Computed values

At the MACE-MPA-0 (machine-learned potential) level, Zr3Ti4N7 [R3m] shows an elastic constant C44 of 156.4 GPa.

According to PET-OMat-S (machine-learned potential), KLiSnN2 [P-4m2, #115] has a volume of 17.6 Å³ per atom.

At the PBEsol level, LuCo3B2 [P6/mmm] shows a density of 10.05 g/cm³, a mean distance to the nearest neighbour of 2.182 Å, a lattice constant a of 4.882 Å, a lattice constant c of 2.989 Å and a mean distance from the Co site to its 4 nearest neighbours of 2.054 Å. Experiment gives LuCo3B2 (P6/mmm) a = 4.959, c = 3.035 Å (298 K).

At the r²SCAN level, RhPt2Al [P3m1, #156] (under 10 GPa pressure) shows a density of states within about 0.2 eV of the Fermi level of 0.720 states/eV per atom and a mean Fermi velocity of 4.777 10⁵ m/s.

At the r2SCAN+rVV10 level, SnAl2HfO6 [P4/mmm, #123] shows an energy of formation of -2.73 eV per atom.

At the PBEsol level, Ru3Co3Ni [R3m, #160] (remark: doubtful) shows a net moment of 0.64 μB per atom.

At the MACE-MPA-0 (machine-learned potential) level, Zn2TiGeO6 [R3, #146] shows a bulk modulus of 179 GPa.

At the PBEsol level, Fe3NiP4 [Pm] shows a volume of 11.3 Å³ per atom.

According to PET-OMat-S (machine-learned potential), TlTaS3 [Pnma, #62] (+0.75% axial strain in the [100] direction) has a volume of 24.7 Å³ per atom. Experimentally, unstrained TlTaS3 (Pnma) has a volume of 22.97 Å³/atom (diffraction).

According to LDA, Li5AgCl6 [C2/m] (+2% biaxial strain in the (010) plane) has a volume of 16.6 Å³ per atom.

According to HSEsol, manganochromite (manganese chromite) has a calculated band gap of 3.61 eV. Experiment gives it a band gap of 2.5 eV (single crystal, 10 K, optical conductivity onset from reflectivity).

At the LAK level, Mo3Ir [Pmm2, #25] shows a density of states within about 0.2 eV of the Fermi level of 0.951 states/eV per atom.

According to PBE, willemite-II silicon nitride (-2.4% axial strain in the [111] direction) has a lattice constant a of 6.455 Å, a density of 3.466 g/cm³, a mean distance to the nearest neighbour of 1.741 Å, a shortest distance from Si to its first shell of neighbours of 1.739 Å, a longest distance from Si to its first shell of neighbours of 1.757 Å and a mean transverse strain of 0.428 %. When unstrained Si3N4 (phase not stated) is measured, the density is 3.18 g/cm³ (whiskers).

At the rigid-ion Morse (force field) level, Sr2TiSnO6 [P4/mmm] (P4/mmm order with 67% unlike pairs) shows an energy relative to the Fm-3m order of 3.746 meV/atom.

According to PBE, MgSe [P63mc] has a density of 3.187 g/cm³, a mean distance to the nearest neighbour of 2.594 Å, a lattice constant a of 4.246 Å, a lattice constant c of 13.79 Å and a mean distance from the Se site to its 4 nearest neighbours of 2.595 Å. Experiment gives MgSe (rock salt, Fm-3m) a density of 4.21 g/cm³.

At the PET-OMat-S (machine-learned potential) level, FeCo2NiB2 [Cm, #8] (remark: without LO-TO splitting) shows a top optical phonon of 518 cm⁻¹.

According to TPSS, ScPb2NbO6 [Pmm2] (+1.6% uniaxial strain along [010]) has an energy relative to the unstrained cell of 1.806 meV/atom and a uniaxial stress, positive in tension of 2.839 GPa.

At the r²SCAN level, GaAl2BAs4 [Cm, #8] (remark: doubtful: it includes the strain energy of another functional's geometry) shows an energy of formation of -0.29 eV per atom.

At the PBE level, Au2PbSb2 [Cmcm, #63] (remark: without LO-TO splitting) shows a top optical phonon of 208 cm⁻¹.

At the MACE-MPA-0 (machine-learned potential) level, Tl3SbO3 [R3m, #160] shows an elastic constant C11 of 17.80 GPa, an elastic constant C12 of 8.75 GPa, an elastic constant C13 of 9.56 GPa, an elastic constant C33 of 23.52 GPa and an elastic constant C44 of -2.01 GPa.

At the PBE level, Al6PAs3Sb2 [P3m1, #156] shows a bulk modulus of 74 GPa.

At the optB86b-vdW level, potassium yttrium tetrafluoride (KYF4) [R-3m, #166] (remark: doubtful) shows a hole mass (harmonic mean over directions) of 4.342 m_e.

At the HSE06 level, RbCsCuBr4 [I-4m2, #119] shows a largest spin moment on one atom of 0.532 μB.

According to PBEsol, TaNi3 [Pmmn] (-2.4% uniaxial strain along [001]) has a calculated band gap of 0.00 eV.